Computed values

MnCrFe₈B₄Si₂ in I4/m, no. 87
functional: TPSS
remark: doubtful: it includes the strain energy of another functional's geometry
E_mix (ref. MnFe₄B₂Si and CrFe₄B₂Si, both I4/mcm): 2.352 meV/atom

Ti₂WSi₆ in C2/m, no. 12
functional: PBEsol
DOS within ~0.2 eV of EF: 0.393 states/eV per atom

BaSrAl8 in C2/m, neutral Al vacancy (site 1 of 3), 30-atom cell
functional: HSEsol
maximum spin magnetic moment on a single atom: 0.063 μ_B

Co5Ge2Si3 in P4/mmm, (101) surface, 10.8 Å film
functional: r2SCAN
DOS within ~0.2 eV of EF: 0.436 states/eV per atom
spin polarisation near the Fermi level: 10.44 %
maximum spin magnetic moment on a single atom: 1.229 μ_B

MgCd₄SSe₄(100) in Imm2, no. 44, slab thickness = 6.4 Å
functional: PBEsol
electron affinity χ: 4.09 eV

CsRbKCrF₆ in F4̄3m, no. 216
functional: PBEsol
atomic volume: 17.4 Å³/atom

Sb₂SeTe₂ in Pm, no. 6, isolated sheet, 3-layer
functional: LDA
theoretical band gap: 0.17 eV
observed: bulk Sb2SeTe2 (alloy, R-3m): band gap 0.24 eV (300 K, infrared transmission)

In₂GaTe₃ in P3̄m1, no. 164, neutral H interstitial (Hᵢ), 24-atom simulation cell, with respect to the elemental phases
functional: PBE
E_f: 0.71 eV

YInN2 in I41/amd, (001) surface, 9.3 Å film
functional: PBEsol
specific surface energy: 1.12 J/m2

LiCH₃S₃ in Pna2₁, no. 33
functional: PBE+D3(BJ)
a: 11.95 Å
b-axis lattice constant: 7.886 Å
lattice parameter c: 6.010 Å

NbMoSe₂Te₂ in P6̄m2, no. 187, neutral missing Nb atom (v_Nb), 24-atom supercell
functional: rev-vdW-DF2
average nearest-neighbor outward relaxation at the defect site: 0.062 Å
max. displacement of host atoms: 0.095 Å

Ti2AuCu in P4mm
functional: PBEsol
remark: without LO-TO splitting
maximum zone-center phonon frequency (no LO-TO splitting): 307 cm^-1